compound	symmetry	case	method	remark	result	expt.
Os3As2	P-3m1	+4.5% shear strain between [0001] and [11-20]	GGA-PBEsol	-	N(E) within ~0.2 eV of EF 0.694 states/eV per atom; E_strained − E_unstrained 9.002 meV/atom; shear stress τ 4.099 GPa	-
InGa4PSb4	R3m, #160	-	WC	-	atomic volume 28.6 Å3/atom	-
HfTi2Te6	P-31m, #162	-3% isotropic strain within the (0001) plane	HSE06+D3(BJ)	-	atomic volume 24.7 Å3/atom	-
MgZn2O3	P3m1, #156	P = 5 GPa	GGA-PBEsol	without LO-TO splitting	highest optical phonon frequency at Γ 607 cm^-1	-
LiGaSe2	P-4m2, #115	-	GGA-PBEsol	doubtful	static relative permittivity 9.0	-
normal spinel MgGa2O4	-	-	r²SCAN	-	atomic volume 10.4 Å3/atom	-
La2CdCuSi2	P-6m2, #187	-	r²SCAN	doubtful	phonon resistivity ρph perpendicular to c at T = 300 K 150.5 μΩ-cm; c-axis electron-phonon resistivity at 300 K 553.7 μΩ-cm; electron-phonon coupling strength λ 1.041; mean free path of electrons at 300 K 1.212 nm	-
LiCdP	P63mc, #186	-	r²SCAN	-	electron band mass 0.09 m₀	-
Cs6OS2	P-3m1, #164	-	r²SCAN	-	electron band mass 0.44 m₀	-
ilmenite NiTiO3	-	[1-100] axis strained uniaxially by +4.5%	AM05+U	not the ground state	largest local spin magnetic moment μ_spin 1.781 μ_B	unstrained NiTiO3 (trigonal, R-3): ordered moment 2.2 μB (for Ni, 4.2 K)
GaS	R3m, #160	+1.5% isotropic strain within the (0001) plane	PBEsol on HSE06 bands + spin-orbit coupling	-	directionally averaged electron mobility at 300 K 90.94 cm² V⁻¹ s⁻¹; electron mobility (strain-plane average, 300 K) 97.25 cm² V⁻¹ s⁻¹; cross-plane electron mobility (normal to the strained plane, 300 K) 78.31 cm² V⁻¹ s⁻¹; hole mobility at 300 K averaged over x, y and z 75.65 cm² V⁻¹ s⁻¹; average μh in the strain plane at 300 K 26.86 cm² V⁻¹ s⁻¹; hole drift mobility perpendicular to the plane of strain (T = 300 K) 173.2 cm² V⁻¹ s⁻¹	GaS (P63/mmc): electron mobility 25 cm²/(V s) (single crystal, 298 K, Hall mobility, n-type, under illumination, photo-Hall effect); unstrained GaS (P63/mmc): hole mobility 80 cm²/(V s) (295 K)
K2TlPO4	I-42m, #121	-	mBJ	-	electron band mass 1.44 m₀	-
rock-salt ZrC	Fm-3m	+3% biaxial strain in the (110) plane	HSE	-	atomic volume 13.5 Å3/atom	unstrained ZrC (Fm-3m): volume 12.98 Å³/atom (298 K, diffraction)
Sr2Cu3O5	Cmmm, #65	-	r²SCAN	-	lowest optical phonon frequency at Γ (imaginary shown as negative) 63.39 cm^-1	-
AuAsO2	P21/m, #11	+1.6% isotropic strain within the (001) plane	r²SCAN	-	mean long-wavelength refractive index 2.490	-
ZrTeH2	R3m, #160	-	MACE-MPA-0 (machine-learned potential)	-	formation energy -0.62 eV/atom	-